formula & symmetry & system & theory & mean atomic volume [Å3/atom] & lab value \\
\hline
monoclinic fluorosilane & P2_1/c, no. 14 & - & HSE06+D3 & 13.6 & - \\
rhombohedral zinc diphosphide & R3m, no. 160 & biaxial ε_∥ = +1%, (11-20) plane & PET-OMAD-S (machine-learned potential) & 15.8 & unstrained ZnP2 (P43212): volume = 19.82 Å³/atom (diffraction) \\